Computed values

KW3O9 [P6mm], +2.4% uniaxial strain along [0001] / GGA-PBE / density of electronic states g(E) within roughly 0.4 eV on either side of the Fermi level 0.130 states/eV per atom / energy difference ΔE with respect to the unstrained lattice 12.15 meV per atom / uniaxial stress (+ tensile, − compressive) 11.24 GPa
InCuBaH6 [#216] / GGA-PBE / average volume per atom 13.2 Å³ per atom
Cu3KO2 [#166], external pressure of 2.5 GPa / PBE+D3(BJ) / CBM effective mass 1.31 m0
Sc2InAlN4 [C2/m] / AM05 (remark: doubtful) / CBM effective mass 0.62 m0
Mo2WNbS8 [#8], [010] axis strained uniaxially by -2.4% / GFN1-xTB (tight binding) / energy difference ΔE with respect to the unstrained lattice 4.772 meV per atom / uniaxial stress (+ tensile, − compressive) -3.906 GPa
KIF2 [#166] / GGA-PBEsol / theoretical minimum direct band gap 2.667 eV
Nb3ZrO8 [#21] / GGA-PBEsol / density of electronic states g(E) within roughly 0.4 eV on either side of the Fermi level 0.380 states/eV per atom
Zr2HfO6 [I4/mmm] / vdW-DF-cx / average volume per atom 10.9 Å³ per atom
CoAl (cobalt aluminide) [#166], ferromagnetic configuration / DFT-LDA / net magnetic moment μ 0.29 Bohr magnetons per atom
In6SbAs2P3 [#157], -1% (0001) biaxial strain / GFN1-xTB (tight binding) / energy difference ΔE with respect to the unstrained lattice 1.744 meV per atom / average of the two in-plane principal stresses (tension taken as positive) -0.988 GPa
SnTiPb2O6 [#225], [001] axis strained uniaxially by +1% / GGA-PBE / energy difference ΔE with respect to the unstrained lattice 0.764 meV per atom / uniaxial stress (+ tensile, − compressive) 1.905 GPa
Al2PSb [#115], [100] axis strained uniaxially by +1.2% / GGA-PBE (remark: without LO-TO splitting) / highest-frequency Γ mode without LO–TO splitting 373 1/cm
Rb5Cl4I [#123] / GGA-PBE / ρ_calc 2.905 g/cc / mean nearest-neighbor separation 3.398 angstrom / a-axis lattice constant 9.713 angstrom / unit-cell parameter c 4.218 angstrom / average distance from the Rb site to its first coordination shell 3.507 angstrom
C [Fmmm], -1% uniaxial strain along [100] / rev-vdW-DF2 (remark: without LO-TO splitting) / highest-frequency Γ mode without LO–TO splitting 1582 1/cm [measured: C (Fmmm): highest zone-centre phonon = 1584 cm⁻¹ (nanostructure, Raman)]
TiSn2Se6 [C2/m] / PBE+D3(BJ) / distance from titanium to the closest atom in its first coordination shell 2.584 angstrom / longest Ti–X distance (X = first-shell neighbor) 2.587 angstrom
HfTiCN [#160] / GGA-PBEsol / density of electronic states g(E) within roughly 0.2 eV on either side of the Fermi level 0.297 states/eV per atom / average electron speed at the Fermi level 6.707 10⁵ m/s